Simulation summary

MgGeTe₂ (R-3m) by r2SCAN+rVV10 → bulk elastic modulus 53 GPa
CrNi (P4/mmm), (1 1 2)-oriented surface by DFT-r2SCAN → surface energy γ 2.52 J/m²
TlCu₂Se₂ (I4/mmm) by DFT-r2SCAN → ΔH_f -0.32 eV atom⁻¹ [expt.: formation enthalpy -0.2459 eV/atom (298 K, EMF of cells with a Cu+ solid electrolyte)]
ThSn₄ (P4/mmm) by DFT-r2SCAN → volumetric mass density 8.52 g/cm3, energy relative to the most stable decomposition products 58 meV atom⁻¹, cohesive energy 4.09 eV atom⁻¹, DOS at the Fermi level 0.64 per eV per atom
NiPtAl₂Si₂ (P-4m2), (2 0 1)-oriented surface, non-spin-polarized by DFT-r2SCAN → surface energy γ 1.64 J/m²
BiAsO₃ (P2₁/c) by DD-RSH-CAM with spin-orbit coupling → offset of the lowest direct gap above the band gap calculated with DD-RSH-CAM 0.08 eV
BaMg₃Al₂Si₂O₁₀F₂ (C2) by DFT-HSE06 → ΔH_f -3.20 eV atom⁻¹
La₂NiSe₂S₂ (I4/mmm) by DFT-r2SCAN → volumetric mass density 5.82 g/cm3, energy relative to the most stable decomposition products 10 meV atom⁻¹, cohesive energy 5.21 eV atom⁻¹